DFT results

Formula  Space group  Theory  Volume [A^3/atom]  expt.
hcp Cu  -  MEAM (force field)  11.8  Cu (Fm-3m): volume = 11.50 Å³/atom (diffraction)
Al2InGa3Sb6  P31m  PBEsol  29.8  -
FeB-type TiSi  Pnma  PET-OMat-S (machine-learned potential)  14.9  -
CsKZnS2O6  R3m  PW91  16.4  -
Cu1 Sn3 Zr5  P63/mcm, hexagonal  PET-OMat-S (machine-learned potential)  21.3  -
Co1 Ir2 Si6  Immm, orthorhombic  r2SCAN  14.2  -
Al1 Ni1  C2/m, monoclinic  PBE  13.0  Al1 Ni1 (Pm-3m): volume = 11.96 Å³/atom (diffraction)
Bi2FeRuO6  R3  PBEsol  12.1  -